Calculated properties

crystal & symmetry & system & functional & remark & result & measured \\
\hline
Na2TaNbO6 & R3 & - & SevenNet-l3i5 (machine-learned potential) & - & elastic stiffness coefficient c44 41.59 GPa & - \\
delta-hafnium nitride & - & - & DFT (LDA) & - & elastic stiffness coefficient c44 130.4 GPa; Poisson's ratio (Voigt–Reuss–Hill average) 0.256; v_L (polycrystal) 6.200 km s⁻¹; polycrystalline shear wave velocity 3.550 km s⁻¹; elastic Debye temperature θ_D 525.6 K & C44 150 GPa (rock salt), Poisson's ratio 0.25 (cubic), Debye temperature 421 K (B1, calorimetric, computed per mole of metal atoms only, low-temperature specific heat) \\
In2GaAlO6 & R3 & - & MACE-MPA-0+D3(BJ) (machine-learned potential) & - & elastic stiffness coefficient c44 77.76 GPa; Poisson's ratio (Voigt–Reuss–Hill average) 0.291; v_L (polycrystal) 6.638 km s⁻¹; polycrystalline shear wave velocity 3.603 km s⁻¹; elastic Debye temperature θ_D 541.9 K & - \\
CdHg3Zn2S6 & P3m1 & - & SevenNet-l3i5 (machine-learned potential) & - & elastic stiffness coefficient c44 14.39 GPa; Poisson's ratio (Voigt–Reuss–Hill average) 0.365; v_L (polycrystal) 3.614 km s⁻¹; polycrystalline shear wave velocity 1.666 km s⁻¹; elastic Debye temperature θ_D 192.2 K & - \\
GaAl2Sb2As & P3m1 & - & DFT-PBE & - & elastic stiffness coefficient c44 27.88 GPa; Poisson's ratio (Voigt–Reuss–Hill average) 0.252; empirical-model Hv 4.631 GPa; v_L (polycrystal) 4.591 km s⁻¹; polycrystalline shear wave velocity 2.644 km s⁻¹; elastic Debye temperature θ_D 288.2 K & - \\
CuO & Fm-3m & - & DFT-PBE & - & elastic stiffness coefficient c44 49.15 GPa; Poisson's ratio (Voigt–Reuss–Hill average) 0.409; v_L (polycrystal) 5.701 km s⁻¹; polycrystalline shear wave velocity 2.233 km s⁻¹; elastic Debye temperature θ_D 355.0 K & CuO (C2/c): Poisson's ratio 0.31 (polycrystal, measured elastic data extrapolated to full density), Debye temperature 390 K (calorimetric, low-temperature heat capacity) \\
Fe4Co3Ni & P4/mmm & - & MACE-MPA-0 (machine-learned potential) & - & elastic stiffness coefficient c44 139.8 GPa & - \\
BaSrBi6 & P4/mmm & - & PET-OMAD-S (machine-learned potential) & - & elastic stiffness coefficient c44 24.52 GPa; Poisson's ratio (Voigt–Reuss–Hill average) 0.318; v_L (polycrystal) 2.709 km s⁻¹; polycrystalline shear wave velocity 1.400 km s⁻¹; elastic Debye temperature θ_D 147.5 K & - \\
AuInSn2 & P-3m1 & - & PET-OMAD-S (machine-learned potential) & - & elastic stiffness coefficient c44 12.15 GPa; Poisson's ratio (Voigt–Reuss–Hill average) 0.390; v_L (polycrystal) 2.645 km s⁻¹; polycrystalline shear wave velocity 1.122 km s⁻¹; elastic Debye temperature θ_D 128.1 K & - \\
Ti2Co3Ag & R-3m & - & EAM (force field) & - & elastic stiffness coefficient c44 45.02 GPa; Poisson's ratio (Voigt–Reuss–Hill average) 0.344; v_L (polycrystal) 5.417 km s⁻¹; polycrystalline shear wave velocity 2.645 km s⁻¹; elastic Debye temperature θ_D 363.1 K & - \\
MnCoPd3Pt3 & P-4m2 & - & SevenNet-l3i5 (machine-learned potential) & - & elastic stiffness coefficient c44 102.1 GPa; Poisson's ratio (Voigt–Reuss–Hill average) 0.326; v_L (polycrystal) 4.558 km s⁻¹; polycrystalline shear wave velocity 2.314 km s⁻¹; elastic Debye temperature θ_D 313.0 K & - \\
YSc4In2N7 & R3m & - & PET-OMAD-S (machine-learned potential) & - & elastic stiffness coefficient c44 96.38 GPa; Poisson's ratio (Voigt–Reuss–Hill average) 0.245; v_L (polycrystal) 7.569 km s⁻¹; polycrystalline shear wave velocity 4.396 km s⁻¹; elastic Debye temperature θ_D 634.7 K & - \\
InGaP2 & P3m1 & on the lattice of InGaAs2 & DFT-PBE & doubtful & elastic stiffness coefficient c44 28.54 GPa; Poisson's ratio (Voigt–Reuss–Hill average) 0.143; v_L (polycrystal) 4.411 km s⁻¹; polycrystalline shear wave velocity 2.847 km s⁻¹; elastic Debye temperature θ_D 311.3 K & - \\
Ga3LuO6 & R3 & - & MACE-MPA-0 (machine-learned potential) & - & elastic stiffness coefficient c44 64.76 GPa; Poisson's ratio (Voigt–Reuss–Hill average) 0.326; v_L (polycrystal) 6.021 km s⁻¹; polycrystalline shear wave velocity 3.057 km s⁻¹; elastic Debye temperature θ_D 461.0 K & - \\
Ti2NbN3 & P-3m1 & - & PET-OMat-S (machine-learned potential) & - & elastic stiffness coefficient c44 168.7 GPa; Poisson's ratio (Voigt–Reuss–Hill average) 0.292; v_L (polycrystal) 8.382 km s⁻¹; polycrystalline shear wave velocity 4.546 km s⁻¹; elastic Debye temperature θ_D 699.2 K & - \\
Sc2InGaS6 & R3 & - & SevenNet-0 (machine-learned potential) & - & elastic stiffness coefficient c44 23.28 GPa; Poisson's ratio (Voigt–Reuss–Hill average) 0.354; v_L (polycrystal) 5.440 km s⁻¹; polycrystalline shear wave velocity 2.583 km s⁻¹; elastic Debye temperature θ_D 313.3 K & - \\
Ga2AsBi & P-4m2 & - & PBE+D3(BJ) & doubtful: the cell is unstable against strain in DFT & elastic stiffness coefficient c44 30.08 GPa; Poisson's ratio (Voigt–Reuss–Hill average) 0.291; v_L (polycrystal) 3.624 km s⁻¹; polycrystalline shear wave velocity 1.968 km s⁻¹; elastic Debye temperature θ_D 216.0 K & - \\
lithium osmate & R-3c & - & SevenNet-l3i5 (machine-learned potential) & - & elastic stiffness coefficient c44 93.90 GPa & - \\
tin & I4/mmm & - & DFT (LDA) & doubtful & elastic stiffness coefficient c44 19.79 GPa; Poisson's ratio (Voigt–Reuss–Hill average) 0.310; empirical-model Hv 2.782 GPa; v_L (polycrystal) 3.471 km s⁻¹; polycrystalline shear wave velocity 1.822 km s⁻¹; elastic Debye temperature θ_D 184.6 K & Sn (I41/amd): Vickers hardness 0.05 GPa, longitudinal speed of sound 3.32 km/s (293 K, isotropic solid), transverse speed of sound 1.7 km/s (approximate); Sn (beta (white tin), I41/amd): Poisson's ratio 0.33; Sn (phase not stated): Debye temperature 195 K (calorimetric, low-temperature limit) \\
Fe3Ag3Sb2 & P4mm & - & MACE-MPA-0 (machine-learned potential) & - & elastic stiffness coefficient c44 14.40 GPa & - \\
Na2Mn2CS & P4mm & - & SevenNet-l3i5 (machine-learned potential) & doubtful: it relaxed to a cell whose proportions differ from the given one's by over 8% & elastic stiffness coefficient c44 0.50 GPa; Poisson's ratio (Voigt–Reuss–Hill average) 0.265 & - \\
Pb3STe2 & P-3m1 & - & SevenNet-l3i5 (machine-learned potential) & - & elastic stiffness coefficient c44 32.75 GPa; Poisson's ratio (Voigt–Reuss–Hill average) 0.284; v_L (polycrystal) 2.987 km s⁻¹; polycrystalline shear wave velocity 1.641 km s⁻¹; elastic Debye temperature θ_D 170.7 K & - \\
TaCuAl2 & I4/mmm & - & PET-OMat-S (machine-learned potential) & - & elastic stiffness coefficient c44 52.08 GPa; Poisson's ratio (Voigt–Reuss–Hill average) 0.393 & - \\
InBSb2 & R3m & - & PET-OMAD-S (machine-learned potential) & - & elastic stiffness coefficient c44 25.32 GPa; Poisson's ratio (Voigt–Reuss–Hill average) 0.322; empirical-model Hv 3.412 GPa; v_L (polycrystal) 3.756 km s⁻¹; polycrystalline shear wave velocity 1.925 km s⁻¹; elastic Debye temperature θ_D 219.2 K & - \\